Simulation summary

Within PBE+U, the mercury cobalt fluoride HgCoF5 (space group P21/c) is found to have an a of 5.520 Å, a unit-cell parameter b of 10.27 Å, a cell parameter along the c axis of 7.713 Å and a lattice angle β of the conventional cell of 109.1 °.
Within PBEsol, LaBN2 (space group P-1) (under biaxial strain of -1.5% in the (010) plane) is found to have an a of 6.453 Å, a unit-cell parameter b of 6.856 Å, a cell parameter along the c axis of 7.639 Å, a theoretical density of 6.051 g cm⁻³, an average distance from each atom to its closest neighbor of 1.702 Å and a shortest La–neighbor distance in the first coordination shell of 2.366 Å. Experiment gives LaBN2 (P-1) a = 6.613, b = 6.87, c = 7.798 Å (diffraction, on the paper's own axes).
the scandium aluminum nitride ScAlN2 (space group Cm) (+3% [001] uniaxial strain) was studied in r²SCAN, where its a equals 5.801 Å, its unit-cell parameter b equals 9.987 Å, its cell parameter along the c axis equals 5.076 Å, its theoretical density equals 3.386 g cm⁻³, its average distance from each atom to its closest neighbor equals 1.941 Å and its shortest Sc–neighbor distance in the first coordination shell equals 2.065 Å.
the Ag-Cu-Ni-Sn compound Ag3Cu2NiSn2 (space group Pm) (under biaxial strain of +4.5% in the (001) plane) was studied in PBEsol, where its a equals 5.165 Å, its unit-cell parameter b equals 4.675 Å, its cell parameter along the c axis equals 5.497 Å, its theoretical density equals 9.348 g cm⁻³, its average distance from each atom to its closest neighbor equals 2.677 Å and its shortest Ni–neighbor distance in the first coordination shell equals 2.587 Å.
Within PBE, Mn5Pd15B (space group P4mm) is found to have an a of 4.041 Å and a cell parameter along the c axis of 19.22 Å.
Within PBEsol, the cadmium mercury sulfide CdHgS2 (space group P3m1) (P3m1 ordered phase, 50% dissimilar pairs) is found to have an a of 4.146 Å, a cell parameter along the c axis of 20.24 Å, a theoretical density of 6.234 g cm⁻³ and an average distance from each atom to its closest neighbor of 2.530 Å.
YNi2B2C (space group I4/mmm) (under 6 GPa pressure) was studied in PBE, where its a equals 3.510 Å, its cell parameter along the c axis equals 10.29 Å, its theoretical density equals 6.286 g cm⁻³, its average distance from each atom to its closest neighbor equals 1.845 Å, its shortest B–neighbor distance in the first coordination shell equals 1.486 Å and its longest center-to-vertex distance in the B coordination polyhedron equals 1.486 Å. Experimentally, YNi2B2C (I4/mmm) at ambient pressure has a = 3.526 Å (diffraction).
Within PBE, SnGe2SiO8 (space group Immm) is found to have an a of 5.884 Å, a unit-cell parameter b of 6.339 Å, a cell parameter along the c axis of 6.472 Å, a theoretical density of 5.779 g cm⁻³ and an average distance from each atom to its closest neighbor of 1.867 Å.
demicheleite-(Cl) (BiSCl) (+4.5% [001] uniaxial strain) was studied in PBE+D3(BJ), where its a equals 7.594 Å, its unit-cell parameter b equals 3.965 Å, its cell parameter along the c axis equals 10.22 Å, its theoretical density equals 5.968 g cm⁻³, its average distance from each atom to its closest neighbor equals 2.734 Å and its shortest S–neighbor distance in the first coordination shell equals 2.638 Å. As measured, BiSCl (Pnma) has a = 7.75, b = 3.994, c = 9.976 Å (powder X-ray diffraction, on the paper's own axes). As measured, unstrained BiSCl (Pnma) has a density of 6.04 g/cm³ (298 K, X-ray).
Within PBE, MnP-type IrSi is found to have an a of 5.575 Å, a unit-cell parameter b of 3.271 Å, a cell parameter along the c axis of 6.312 Å, a theoretical density of 12.71 g cm⁻³, an average distance from each atom to its closest neighbor of 2.423 Å and a shortest Ir–neighbor distance in the first coordination shell of 2.423 Å. In the lab, it shows a = 5.558, b = 3.211, c = 6.273 Å (diffraction, on the paper's own axes) and a density of 13.1 g/cm³.
Within PBE+D3(BJ), the tungsten rhenium selenide W3ReSe8 (space group P-6m2) (under 1.5 GPa pressure) is found to have an a of 3.253 Å, a cell parameter along the c axis of 25.09 Å, a theoretical density of 9.890 g cm⁻³, an average distance from each atom to its closest neighbor of 2.526 Å, a shortest Se–neighbor distance in the first coordination shell of 2.522 Å and a longest center-to-vertex distance in the Se coordination polyhedron of 2.528 Å.
tetragonal perovskite PbTiO3 (+1.6% [001] uniaxial strain) was studied in PBE, where its a equals 3.831 Å, its cell parameter along the c axis equals 4.837 Å, its theoretical density equals 7.090 g cm⁻³, its average distance from each atom to its closest neighbor equals 1.992 Å, its shortest Ti–neighbor distance in the first coordination shell equals 1.746 Å and its longest center-to-vertex distance in the Ti coordination polyhedron equals 1.746 Å. Experiment gives unstrained PbTiO3 (macedonite, tetragonal, P4mm) a density of 7.82 g/cm³ (natural mineral). Experiment gives unstrained PbTiO3 (tetragonal, P4mm) a = 3.902, c = 4.147 Å.
the zinc tin lead bromide ZnSnPbBr6 (space group P312) (under 8 GPa pressure) was studied in PBEsol, where its a equals 6.583 Å, its cell parameter along the c axis equals 6.184 Å, its theoretical density equals 6.229 g cm⁻³, its average distance from each atom to its closest neighbor equals 2.574 Å and its average nearest-neighbor distance at the 6-coordinate Zn site equals 2.495 Å.
Within LDA, the rhenium molybdenum oxide Re2MoO9 (space group P4/mmm) (under biaxial strain of +4.5% in the (110) plane) is found to have an a of 3.776 Å, a cell parameter along the c axis of 11.78 Å, a theoretical density of 6.073 g cm⁻³, an average distance from each atom to its closest neighbor of 1.898 Å, a shortest Mo–neighbor distance in the first coordination shell of 1.888 Å and a longest center-to-vertex distance in the Mo coordination polyhedron of 2.019 Å.
Within PBEsol, TaNbN (space group P3m1) (+1% uniaxial strain along [0001]) is found to have an a of 3.086 Å, a cell parameter along the c axis of 4.858 Å, a theoretical density of 11.93 g cm⁻³, an average distance from each atom to its closest neighbor of 2.155 Å, a shortest N–neighbor distance in the first coordination shell of 2.151 Å and a longest center-to-vertex distance in the N coordination polyhedron of 2.163 Å.
Within LDA, the potassium tin tungsten fluoride K2SnWF12 (space group Cmmm) is found to have an a of 7.185 Å, a unit-cell parameter b of 7.550 Å, a cell parameter along the c axis of 9.148 Å, a theoretical density of 4.074 g cm⁻³ and an average distance from each atom to its closest neighbor of 1.962 Å.
Within PBE, the gallium aluminum nitride GaAlN2 (space group P3m1) (under biaxial strain of +1% in the (0001) plane) is found to have an a of 3.205 Å, a cell parameter along the c axis of 20.44 Å, a theoretical density of 4.557 g cm⁻³, an average distance from each atom to its closest neighbor of 1.933 Å, a shortest Al–neighbor distance in the first coordination shell of 1.909 Å and a longest center-to-vertex distance in the Al coordination polyhedron of 1.937 Å.
Within PBE, RuAs4 (space group P21/c) (-1% biaxial strain in the (100) plane) is found to have an a of 5.129 Å, a unit-cell parameter b of 5.041 Å, a cell parameter along the c axis of 7.494 Å, a theoretical density of 6.971 g cm⁻³, an average distance from each atom to its closest neighbor of 2.444 Å and a shortest As–neighbor distance in the first coordination shell of 2.433 Å.
Within PBEsol, the Ti-Ru-Ni compound Ti4Ru5Ni (space group P4/mmm) (under biaxial strain of -1% in the (110) plane) is found to have an a of 3.050 Å, a cell parameter along the c axis of 14.60 Å, a theoretical density of 9.239 g cm⁻³, an average distance from each atom to its closest neighbor of 2.568 Å, a shortest Ru–neighbor distance in the first coordination shell of 2.520 Å and a longest center-to-vertex distance in the Ru coordination polyhedron of 3.050 Å.
Within r²SCAN, the niobium molybdenum nitride NbMo5N6 (space group C2/m) (-1.5% [001] uniaxial strain) is found to have an a of 12.44 Å, a unit-cell parameter b of 2.880 Å, a cell parameter along the c axis of 7.449 Å, a theoretical density of 9.033 g cm⁻³, an average distance from each atom to its closest neighbor of 2.153 Å and a shortest Mo–neighbor distance in the first coordination shell of 2.132 Å.
the calcium bismuth arsenide Ca4BiAs (space group I4mm) (under 0.5 GPa pressure) was studied in PBEsol, where its a equals 4.625 Å, its cell parameter along the c axis equals 16.25 Å, its theoretical density equals 4.243 g cm⁻³, its average distance from each atom to its closest neighbor equals 3.061 Å, its shortest Ca–neighbor distance in the first coordination shell equals 3.000 Å and its longest center-to-vertex distance in the Ca coordination polyhedron equals 3.848 Å.
Ba2TiOF6 (space group Cc) (+1.5% [010] uniaxial strain) was studied in PBEsol, where its a equals 11.33 Å, its unit-cell parameter b equals 9.407 Å, its cell parameter along the c axis equals 7.174 Å, its theoretical density equals 4.918 g cm⁻³, its average distance from each atom to its closest neighbor equals 2.161 Å and its shortest Ti–neighbor distance in the first coordination shell equals 1.745 Å. Experiment gives Ba2TiOF6 (Cc) a = 11.446, b = 9.304, c = 7.252 Å (diffraction structure refinement, on the paper's own axes).
Within PBE, monoclinic HfO2 (+2% [010] uniaxial strain) is found to have an a of 5.123 Å, a unit-cell parameter b of 5.313 Å, a cell parameter along the c axis of 5.301 Å, a theoretical density of 9.822 g cm⁻³, an average distance from each atom to its closest neighbor of 2.101 Å and a shortest O–neighbor distance in the first coordination shell of 2.068 Å. When HfO2 (P21/c) is measured, a = 5.117, b = 5.175, c = 5.291 Å (on the paper's own axes). When unstrained HfO2 (monoclinic, P21/c) is measured, the density is 10.3 g/cm³ (powder).
Mo4S5SeTe2 (space group P3m1) was studied in PBE+D3(BJ), where its a equals 3.248 Å, its cell parameter along the c axis equals 24.98 Å, its theoretical density equals 6.389 g cm⁻³, its average distance from each atom to its closest neighbor equals 2.468 Å, its shortest Se–neighbor distance in the first coordination shell equals 2.528 Å and its longest center-to-vertex distance in the Se coordination polyhedron equals 2.528 Å.